Computed values

At the PBEsol+DMFT level, D019 Co3W (space group P6_3/mmc) (biaxially strained by -3% in the (10-10) plane) shows a largest long-lived d-shell local moment in the paramagnetic state of 0.218 Bohr magnetons, a max. instantaneous d moment of 1.448 Bohr magnetons and an effective mass enhancement of 1.471.
According to DFT (r2SCAN), In6Ir (space group P4/mmm) (biaxially strained by -3% in the (110) plane) has a lowest q = 0 optical phonon frequency ν_opt (minus sign if imaginary) of 24.63 cm^-1.
According to TM, ZnMg2O3 (space group I4/mmm) (uniaxial [001] strain of +1.6%) has an E_strained − E_unstrained of 1.610 meV per atom and a stress along the uniaxial loading direction (positive for tension) of 3.539 GPa.
According to PBEsol+DMFT, Ti2NbCo6Ga3 (space group Immm) has a largest long-lived d-shell local moment in the paramagnetic state of 0.458 Bohr magnetons, a max. instantaneous d moment of 1.693 Bohr magnetons and an effective mass enhancement of 1.853.
At the DFT (r2SCAN) level, ordered MgPbSe1.5Te0.5 (space group Cm) (remark: without LO-TO splitting) shows a highest-frequency Γ mode without LO–TO splitting of 238 cm^-1.
At the HSE06+D3(BJ) level, Bi2Sr3Se6 (space group R-3m) (uniaxial [1-100] strain of -1.5%) shows a calculated band gap Eg of 1.3 eV.
According to DFT (r2SCAN), ordered LiMgSb0.5As0.5 (space group P4mm) has a calculated band gap Eg of 1.2 eV.
According to SCAN, ScSbO4 (space group Cmmm) has a hole effective mass mh* harmonically averaged over directions of 1.675 mₑ.
According to LAK, InCa2CsCl6 (space group R3) (remark: doubtful: it includes the strain energy of another functional's geometry) has an E_f of -2.4 eV per atom.
At the r2SCAN+D3(BJ) level, SiGe4C (space group P3m1) (under 6 GPa pressure) shows a density of electronic states g(E) within roughly 0.2 eV on either side of the Fermi level of 0.071 states/eV per atom.
At the mBEEF level, Pt2GeSi (space group Cm) (remark: doubtful) shows an average electron speed at the Fermi level of 10.91 10⁵ m/s.
At the HSE06+D3(BJ) level, HfSeTe (space group P3m1) (+3% (0001) biaxial strain, out-of-plane dimension fixed) shows a calculated band gap Eg of 0.5 eV.
At the MACE-MPA-0 (machine-learned potential) level, MnSnNi10 (space group C2/m) shows a Hill shear modulus of 77.37 GPa, a modulus of elasticity (Hill average) of 202.4 GPa, a Poisson's ratio (Voigt–Reuss–Hill average) of 0.308, a longitudinal wave velocity of the polycrystalline aggregate of 5.593 km/s, an aggregate shear-wave velocity VS of 2.944 km/s and a Debye temperature from elastic wave velocities of 430.6 K.
According to TM, ZnCdHgO3 (space group P1) (remark: doubtful: it includes the strain energy of another functional's geometry) has an alloy formation enthalpy from the Cc parent compounds ZnCd2O3 and ZnHg2O3 of 1.912 meV per atom.
At the hybrid DFT (HSE06) level, ordered Cd0.75Hg0.25SnS (space group Cm) (+2% [001] uniaxial strain, lateral dimensions fixed) shows a calculated band gap Eg of 0.0 eV.
At the AM05 level, SrBa2Cl6 (space group P-62m) (remark: doubtful: it includes the strain energy of another functional's geometry) shows an E_f of -2.5 eV per atom.
According to MACE-MPA-0 (machine-learned potential), Mn2La2O3Te2 (space group I4/mmm) (biaxially strained by -1.6% in the (100) plane) has a cell volume per atom of 20 Å³/atom.
At the GFN1-xTB (tight binding) level, Ga3BP4 (space group R3m) shows a lowest q = 0 optical phonon frequency ν_opt (minus sign if imaginary) of 59.84 cm^-1.
According to DFT-PBEsol, ordered Al2CS0.5Se0.5 (space group I-4) ([100]–[001] shear strain: +1.8%) has a lowest q = 0 optical phonon frequency ν_opt (minus sign if imaginary) of 157.3 cm^-1, a mean high-frequency relative permittivity of 7.079 and a n_avg (long-wavelength limit, mean over directions) of 2.661.
According to DFT-PBEsol, Ti3Pt (space group Pm-3n) (remark: without LO-TO splitting) has a highest-frequency Γ mode without LO–TO splitting of 312 cm^-1.
At the SCAN level, Ga3PdLa (space group I4mm) shows a calculated band gap Eg of 0.0 eV.
Measurements on BN (hexagonal (h-BN), P63/mmc) find a smallest direct gap of 6.4 eV (film, 300 K, photocurrent spectroscopy). According to sX-LDA, r-boron nitride (space group R3m) (+2% [11-20] uniaxial strain, lateral dimensions fixed) has a calculated minimum direct band gap of 5.807 eV.
Measurements on Li2SiF6 (P321) find a formation enthalpy of -688.9 kcal/mol (298 K). At the hybrid DFT (HSE06) level, Li2SiF6 (lithium fluorosilicate) (space group P-31m) (remark: doubtful: it includes the strain energy of another functional's geometry) shows an E_f of -3.2 eV per atom.
At the hybrid DFT (HSE06) level, BiScAs2O8 (space group Pnc2) shows an E_f of -1.8 eV per atom.
According to SevenNet-0 (machine-learned potential), MoTi5CN5 (space group P3m1) (remark: without LO-TO splitting) has a highest-frequency Γ mode without LO–TO splitting of 621 cm^-1.
According to rigid-ion Morse (force field), Mg2GeO4 (magnesium orthogermanate) (space group Imma) has a Debye temperature from elastic wave velocities of 624.7 K.
In the lab, unstrained Pt3Fe (Pm-3m) shows a volume of 14.42 Å³/atom (diffraction). At the DFT (r2SCAN) level, L12 Pt3Fe (uniaxial [110] strain of +1.5%) (remark: not the ground state) shows a cell volume per atom of 15 Å³/atom.
At the DFT-PBEsol level, NiPt2Y2 (space group Immm) shows a lowest q = 0 optical phonon frequency ν_opt (minus sign if imaginary) of 58.66 cm^-1, a total EPC strength λ of 0.938 and an electronic mean free path ℓ at room temperature of 1.890 nm.
At the GFN1-xTB (tight binding) level, ordered Sn0.5Ge0.25Si0.25 (space group Pmm2) (uniaxial [010] strain of -2.25%) shows an E_strained − E_unstrained of 2.799 meV per atom and a stress along the uniaxial loading direction (positive for tension) of -1.452 GPa.
Measurements on unstrained CuCaO2 (P4/mmm) find a band gap of 1.5 eV. According to rev-vdW-DF2, infinite-layer CuCaO2 (uniaxial [100] strain of +1%) has a calculated band gap Eg of 0.0 eV.
According to hybrid DFT (HSE06), Sc2BAlN4 (space group P3m1) has a calculated minimum direct band gap of 3.756 eV.
According to hybrid DFT (HSE06), SnZrCu (space group P6_3mc) has a calculated band gap Eg of 0.0 eV.